Calculated properties

[HSE06+D3] trigonal LuMgAl₃Te₃S₄ in P3̄m1, No. 164: calculated band gap = 2.63 eV
[HSE06] GdFeO3-type BiRhO₃: calculated band gap = 1.71 eV; vs measured: band gap = 1.3 eV (powder, diffuse reflectance)
[r2SCAN] orthorhombic KB₉As₂P₈ in C222, No. 21: calculated band gap = 0.74 eV
[HSE06] triclinic AgAlSi₃O₈ in P1̄, No. 2: calculated band gap = 4.90 eV